HSE06 run on rock-salt PbSe finished: calculated widest gap near the Fermi level = 0.830 eV, calculated gap between filled and empty levels = 0.830 eV [observed: band gap 0.26 eV (295 K, optical absorption edge)]
r2SCAN+rVV10 run on orthorhombic Mo3VS4Se4 in Imm2, orthorhombic, Mo-site W (W_Mo) (next to 4 S and 2 Se), 1 in 6 finished: substitution energy = 0.28 eV